crystal	space group	system	theory	remark	result	experiment
anti-K2NiF4-type Ba4As2O	-	+1.6% biaxial strain in the (100) plane	PBEsol+D3	-	electron effective mass m* 0.20 m₀	-
ZrTaSiN	R3m, no. 160	-	r2SCAN meta-GGA	-	density of states within about 0.2 eV of the Fermi energy 0.231 states/eV per atom; avg. Fermi velocity vF 3.709 10⁵ m/s	-
ordered In0.75Ga0.25Se0.75S0.25	P3m1, no. 156	+1% biaxial strain in the (0001) plane	DFT-LDA	doubtful: the gap is so narrow that the bands may be inverted	hole effective mass (harmonic mean over directions) 0.084 m₀	-
Pb3SeTe2	P-3m1	-	GGA-PBEsol	-	unit-cell edge length a 4.475 Å; c-axis length 10.96 Å; density 8.352 g/cm³; ⟨dNN⟩ 3.141 Å	-
zinc-blende GaP	F-43m	-	GGA-PBEsol	-	polycrystalline Poisson's ratio ν (Hill average) 0.241; theoretical Vickers hardness (Hv, empirical model) 8.016 GPa; polycrystalline longitudinal elastic wave velocity vl 6.119 km/s; polycrystalline transverse sound velocity 3.573 km/s; θD from elastic constants 433.9 K	Poisson's ratio 0.31 (single crystal), Knoop hardness 945 kgf/mm², or 9.27 GPa (zincblende), longitudinal speed of sound 6.33 km/s, transverse speed of sound 3.75 km/s, Debye temperature 445 K (zincblende)
Zn4SnSiO8	I-4	-	rigid-ion Morse (force field)	-	Hill shear modulus 33.05 GPa; isotropic Young's modulus in the Voigt–Reuss–Hill (VRH) scheme 90.87 GPa; C11 139.2 GPa; C12 100.2 GPa; C13 115.2 GPa; C33 163.9 GPa	-
Si5C3Ge2	I-4m2, no. 119	+1.5% biaxial strain in the (001) plane	GGA-PBEsol	-	density of states within about 0.2 eV of the Fermi energy 0.198 states/eV per atom; strain energy 3.599 meV/atom; average of the two in-plane principal stresses (tension taken as positive) 2.349 GPa	-
rock-salt lead selenide	-	-1.6% uniaxial strain along [110]	GGA-PBEsol	-	atomic volume 28.3 Å³ per atom	unstrained PbSe (Fm-3m): volume 28.67 Å³/atom (298 K, diffraction)